First-principles data

compound & space group & functional & result & experiment \\
\hline
monoclinic Gd$_2$Be$_2$O$_5$ & C2/c, No. 15 & PBE & net magnetic moment μ 0.00 μB per atom & - \\
cubic Mg$_4$Rh$_7$P$_6$ & Im$\bar{3}$m, No. 229 & PBE & mean atomic volume 14.5 Å³/atom & volume = 14.18 Å³/atom (diffraction) \\